tetragonal Ga₄Ti₂Zr (I4/mmm); r²SCAN; dNN(Ga–Ga): 2.55 Å; dNN(Ti–Ti): 2.72 Å; NN Zr–Ga separation: 2.81 Å
triclinic RbNTeO₃F₄ (P-1); r²SCAN; mean atomic volume: 16 Å^3/atom [measured: RbNTeO3F4 (P1): volume = 16.37 Å³/atom (diffraction)]
C2H5ClZn (Pbca); r2SCAN+rVV10; Cl 3p orbital occupancy per atom: 5.7; VBM-referenced center of mass of the occupied Cl 3p partial DOS: -3.44 eV
monoclinic RhTlBr₆ (C2/m); r2SCAN+rVV10; DOS effective mass md* of the conduction band: 1.3 m_e; electron effective density of states (Nc) at 300 K: 3.6e+19 cm⁻³; energy difference between the first and second conduction bands: 0.38 eV; valence-band hole effective mass: 2.0 m_e; m*_DOS,h: 2.4 m_e; effective density of states in the valence band at 300 K: 9.2e+19 cm⁻³